Simulation summary

According to r2SCAN meta-GGA, CsKIn2O2 [Cm] (+3.6% shear strain between [001] and [010]) has a softest optical mode frequency at q = 0 (negative if unstable) of 54.14 cm-1. According to DFT (PBEsol), Si4C3Ge [P-43m] (+1.5% biaxial strain in the (001) plane) has a volume per atom of 12.8 Å³ per atom. According to HSE06 hybrid DFT, La2Ir2Ni [Immm] (+3% biaxial strain in the (001) plane) has a softest optical mode frequency at q = 0 (negative if unstable) of 59.60 cm-1. According to rMS-RPBEl, MoWO5 [Amm2] has a formation energy per atom of -1.75 eV atom⁻¹. According to DFT (PBEsol), TiPtGe [P-6m2] has a bulk modulus B of 186 GPa. According to PBEsol+SOC, La2InFeO6 [R-3] (remark: not the ground state) has a calculated E_gap of 0.35 eV. According to DD-RSH-CAM, Mg3HgS4 [P-43m] (at 4 GPa) has a calculated direct gap E_g,dir of 3.794 eV. At the mBEEF level, Rh2ZnIn [P4/mmm] (+2% biaxial strain in the (110) plane) shows a volume per atom of 15.1 Å³ per atom. According to r2SCAN meta-GGA, ordered Mg0.75Zn0.25O [P-6m2] (+1.5% biaxial strain in the (0001) plane) has a volume per atom of 11.3 Å³ per atom. At the r2SCAN meta-GGA level, AlSiP [P3m1] (remark: without LO-TO splitting) shows a maximum zone-center phonon frequency (no LO-TO splitting) of 500 cm-1. According to r2SCAN meta-GGA, Sr2PtZn [P4/mmm] has a ρ(300 K) of 21.5 μΩ cm. At the rev-vdW-DF2 level, ordered VSe0.75S1.25 [Cm] shows a DOS within ~0.4 eV of E_F of 0.635 states/eV per atom, a spin polarization near the Fermi level of 15.36 % and a maximum spin magnetic moment on a single atom of 0.889 Bohr magnetons. According to DFT (PBEsol), RbNa2SbO4 [I-42m] (remark: without LO-TO splitting) has a maximum zone-center phonon frequency (no LO-TO splitting) of 695 cm-1. At the PET-OMat-S (machine-learned potential) level, HgZnSeTe [R3m] shows a bulk modulus B of 41 GPa. According to N12, BaSrAg2P2 [P-3m1] (-2.4% biaxial strain in the (0001) plane) has a softest optical mode frequency at q = 0 (negative if unstable) of 83.93 cm-1. At the r2SCAN+SOC level, Nb2W5 [R-3m] (-0.5% biaxial strain in the (0001) plane) shows a DOS within ~0.2 eV of E_F of 0.374 states/eV per atom, an energy difference ΔE with respect to the unstrained lattice of 1.100 meV per atom and a half-trace of the in-plane stress tensor (compression negative) of -2.026 GPa. According to r2SCAN meta-GGA, half-Heusler TiCoAs [F-43m] has a formation energy per atom of -0.89 eV atom⁻¹. At the HSE06 hybrid DFT level, Ca2Ti2SnSiO10 [C2] shows a max. Γ phonon freq. (computed cell) of 942.2 cm-1. According to HSE06 hybrid DFT, Sc3Zn2Ga [P-3m1] (-0.8% biaxial strain in the (0001) plane) has a calculated E_gap of 0.00 eV. At the r2SCAN meta-GGA level, BeZnSe2 [P-4m2] (-2% uniaxial strain along [001]) shows an energy difference ΔE with respect to the unstrained lattice of 1.838 meV per atom and a uniaxial stress (+ tensile, − compressive) of -1.495 GPa. According to r2SCAN+SOC, Ti2AgPdGa2 [P-6m2] (at 12 GPa) has a volume per atom of 14.5 Å³ per atom. At the HSE06+D3(BJ) level, Tl3Ga3SeS2Te3 [P1] (at 1 GPa) shows a calculated E_gap of 0.80 eV. At the r2SCAN meta-GGA level, KAuO [I4/mmm] (remark: without LO-TO splitting) shows a maximum zone-center phonon frequency (no LO-TO splitting) of 555 cm-1. At the r2SCAN meta-GGA level, CdHg3ZnTe5 [R3m] shows a volume per atom of 34.0 Å³ per atom. At the r2SCAN+rVV10 level, LaMnNbO6 [P312] shows an average electron effective mass of 3.65 mₑ. At the rSCAN level, CuAl [Pm-3m] shows a volume per atom of 12.9 Å³ per atom. As measured, CuAl (C2/m) has a volume of 14.03 Å³/atom (diffraction). At the DFT (PBEsol) level, PbSiCSn [P3m1] shows a softest optical mode frequency at q = 0 (negative if unstable) of 24.00 cm-1. At the HSE06 hybrid DFT level, OsAu5 [Cmmm] shows a calculated E_gap of 0.00 eV. According to vdW-DF2, Cs2TiCl4Br2 [C2/m] has a formation energy per atom of -2.03 eV atom⁻¹. At the r2SCAN+SOC level, Al5Sb3Se3 [Pmm2] shows an average electron effective mass of 0.25 mₑ. According to MACE-MPA-0+D3(BJ) (machine-learned potential), B7As2Sb5 [R3m] has a bulk modulus B of 132 GPa. At the r2SCAN meta-GGA level, LiAs3O8 [C2/m] (remark: doubtful) shows a direction-averaged hole mass m_h (harmonic mean) of 2.886 mₑ.